{"compound": "HfAgTlSe2S", "space_group": "P21/m, No. 11", "method": "r2SCAN+rVV10", "shortest Ag–Se distance [angstrom]": 2.58, "shortest Hf–S distance [angstrom]": 2.58, "shortest Hf–Se distance [angstrom]": 2.65, "shortest Tl–S distance [angstrom]": 3.25}
{"compound": "RhCa2SrO5", "space_group": "Immm, No. 71", "method": "r2SCAN", "number of 4d electrons per rhodium atom in filled states": 6.9, "centroid of the occupied Rh 4d PDOS (E_VBM = 0) [eV]": -3.59, "number of 2p electrons per oxygen atom in filled states": 5.2, "centroid of the occupied O 2p PDOS (E_VBM = 0) [eV]": -2.83}
{"compound": "K2C2O4", "space_group": "Pbam, No. 55", "method": "r2SCAN shifted to the HSE06 gap", "n (E ∥ a, λ = 589 nm)": 1.68, "refractive index n_b at 589 nm": 1.60, "n_c(589 nm)": 1.45}
{"compound": "GaBaRbF6", "space_group": "P-31c, No. 163", "method": "HSE06", "computed minimum vertical gap between the valence and conduction bands [eV]": 8.11, "computed band-gap energy (incl. SOC) [eV]": 8.10}
{"compound": "C9H12F9OP", "space_group": "R3c, No. 161", "method": "r2SCAN+rVV10", "convex hull distance ΔE_hull [meV/atom]": 212, "crystal binding energy relative to isolated atoms [eV/atom]": 4.41, "mass density [g/cm^3]": 1.82}
{"compound": "C12H34Gd2N2O26P4", "space_group": "P-1, No. 2", "method": "r2SCAN+rVV10", "V/N [Å³ per atom]": 9.2, "experiment": "volume 9.55 Å³/atom (293 K, diffraction)"}
{"compound": "IrTiCa", "space_group": "P4/nmm, No. 129", "method": "r2SCAN", "bulk modulus [GPa]": 69}
{"compound": "Ru2CoZrB", "space_group": "P4/mmm, No. 123", "method": "r2SCAN", "Drude plasma energy ħΩ_p [eV]": 3.15, "Fermi velocity v_F (rms) [×10⁵ m/s]": 3.37, "ρ·λ [×10⁻¹⁶ Ω m²]": 18.7, "minimum unscreened plasma frequency [eV]": 3.10, "ω_p,max [eV]": 3.24, "ρλ product along the best axis [×10⁻¹⁶ Ω m²]": 16.6}
{"compound": "AlNaSe2", "space_group": "I4/mcm, No. 140", "method": "r2SCAN", "V_zz(Na) [×10²¹ V/m²]": 0.57, "electric field gradient asymmetry η at the sodium nucleus": 0.00, "Na quadrupolar coupling constant C_Q (absolute value) [MHz]": 1.44, "highest nuclear quadrupole resonance frequency of sodium [MHz]": 0.719, "V_zz(Al) [×10²¹ V/m²]": -0.87, "electric field gradient asymmetry η at the aluminum nucleus": 0.00}
{"compound": "Al9Mg2Sr3", "space_group": "Immm, No. 71", "method": "r2SCAN", "density of states at the Fermi level [per eV per atom]": 0.37}
{"compound": "CuPt3Rh4", "space_group": "C2/m, No. 12", "method": "r2SCAN", "density of states at the Fermi level with spin-orbit coupling [per eV per atom]": 1.20, "cohesive energy per atom with spin-orbit coupling (SOC) [eV/atom]": 5.07}
{"compound": "C5H7N3OS", "space_group": "P-1, No. 2", "method": "r2SCAN+rVV10", "electron DOS mass m_de [m_e]": 9.5, "N_c at 300 K [per cm³]": 7.3e+20, "energy separation to the next conduction band [eV]": 0.07, "hole effective mass m_p* [m_e]": 5.9, "hole density-of-states effective mass [m_e]": 8.4, "VB effective density of states at 300 K [per cm³]": 6.1e+20}
{"compound": "YTbRb2S4", "space_group": "P2/m, No. 10", "method": "r2SCAN+rVV10", "shortest Y–S distance [angstrom]": 2.76, "shortest Tb–S distance [angstrom]": 2.77, "shortest Rb–S distance [angstrom]": 3.30}
{"compound": "Ga3Mo2Hf4C3", "space_group": "C2/c, No. 15", "method": "r2SCAN", "ΔE_f [eV/atom]": -0.67}
{"compound": "U2AgK2Se6", "space_group": "C2/m, No. 12", "method": "r2SCAN+rVV10", "convex hull distance ΔE_hull [meV/atom]": 50, "crystal binding energy relative to isolated atoms [eV/atom]": 4.32, "mass density [g/cm^3]": 5.63, "SOC-corrected formation energy [eV/atom]": -1.315}
{"compound": "Pd8PtBi2", "space_group": "Immm", "method": "r2SCAN", "Bader volume averaged over Pd sites [Å3]": 16.5, "Bader volume averaged over Pt sites [Å3]": 17.5, "Bader volume averaged over Bi sites [Å3]": 20.3}